Simulation summary

* Fe2Pd in #164: DFT-r2SCAN density of states within about 0.2 eV of the Fermi level 0.859 states/eV per atom, spin polarisation near the Fermi level -68.38 %, largest spin moment on one atom 3.249 μB
* Mg2AgF5 in Cmcm, +2% biaxial strain in the (001) plane: r²SCAN+D4 volume 13 Å³ per atom
* TaIr2Co in #38: DFT-PBEsol (remark: without LO-TO splitting) highest zone-center phonon frequency 247 cm⁻¹
* Ta3Co5 in Cmmm: EAM (force field) (remark: doubtful: it relaxed to a cell whose proportions differ from the given one's by over 8%) volume 13 Å³ per atom
* Ag3TaSSe3 in #160, biaxially strained by -1% in the (11-20) plane: PET-OMat-S (machine-learned potential) energy relative to the unstrained cell 0.686 meV/atom, mean in-plane stress, positive in tension -0.373 GPa
* TaNbNiAl5 in #25: MACE-MPA-0 (machine-learned potential) shear modulus (Hill average) 85.73 GPa, Young's modulus (Hill average) 217.5 GPa, Poisson's ratio (Hill average) 0.268, longitudinal speed of sound in a polycrystal 6.526 km/s, transverse speed of sound in a polycrystal 3.673 km/s, elastic Debye temperature 490.4 K
* Rh2BiAsS2 in #4: PBEsol+DMFT largest lasting moment of a d shell in the paramagnet 0.012 μB, largest instantaneous moment of a d shell 1.178 μB
* Mo2Ge in #162: DFT-r2SCAN volume 19 Å³ per atom
* Pd2Ni3In3 in #189: vdW-DF-C09 calculated band gap 0.0 eV
* Cd2ZnS2Se in #36: r²SCANh calculated band gap 2.3 eV
* EuHg in Pm-3m: DFT-r2SCAN net magnetic moment 3.6 μB per atom
* Tl4CdHgSi2S8 in #111: DFT-PBEsol mean electron effective mass 0.41 electron masses
* Ag5Ga3 in C2/m: DFT-HSE06 calculated band gap 0.0 eV
* Li2HgSiS2Se2 in #42: PBE0 calculated band gap 3.0 eV
* Ag2CuAl4 in #160, biaxially strained by -3% in the (0001) plane: MACE-MPA-0 (machine-learned potential) volume 15 Å³ per atom
* GeF4 in #217: rev-vdW-DF2 bulk modulus 10 GPa
* Ag4Hg2Sn2SeS3Te4 in Cm: DFT-PBEsol volume 29 Å³ per atom
* In3AlGa2P3Sb3 in P31c: HSEsol (remark: doubtful: it includes the strain energy of another functional's geometry) energy relative to the P31m order with 67% unlike pairs -0.440 meV/atom
* TiNb4Mo in #216: DFT-PBEsol density of states within about 0.2 eV of the Fermi level 1.067 states/eV per atom, shear modulus (Hill average) 49.06 GPa, Young's modulus (Hill average) 134.6 GPa, elastic constant C11 245.4 GPa, elastic constant C12 140.8 GPa, elastic constant C44 47.03 GPa
* NiCuAl in #74: HSE12s calculated band gap 0.0 eV
* Sc4PtPd2Zn in R-3m: DFT-HSE06 bulk modulus 111 GPa
* O3-NaScO2: DFT-r2SCAN volume 12 Å³ per atom [measured: volume = 11.77 Å³/atom (diffraction)]
* CdZn2S3 in #156: Stillinger-Weber (force field) volume 21 Å³ per atom
* Ru3CuAl4 in #10: MACE-MPA-0 (machine-learned potential) lowest optical phonon at the zone centre (negative if imaginary) 81.00 cm⁻¹
* MnAgGa2Te4 in #121: DFT-r2SCAN net magnetic moment 0.6 μB per atom
* Fe3Cu2 in #164: MACE-MPA-0 (machine-learned potential) formation energy 0.5 eV per atom
* BaPbTaNbO6 in #216: MACE-MPA-0 (machine-learned potential) (remark: without LO-TO splitting) highest zone-center phonon frequency 617 cm⁻¹
* Rb2KNaCu2As2 in Pm: DFT-r2SCAN hole mass (harmonic mean over directions) 1.727 m_e
* InAlSbAs in Pmm2: MACE-MPA-0 (machine-learned potential) volume 29 Å³ per atom
* AgCu8 in #162, [1-100] axis strained uniaxially by +1%: WC (remark: doubtful: the k-mesh, or the interpolation on it, may be too coarse) density of states within about 0.2 eV of the Fermi level 0.272 states/eV per atom
* pyrite-type MgSe2 in Pa-3: DFT (LDA) (remark: doubtful) hole mass (harmonic mean over directions) 0.614 m_e
* L10 FeNi in P4/mmm, at 2 GPa: WC calculated band gap 0.0 eV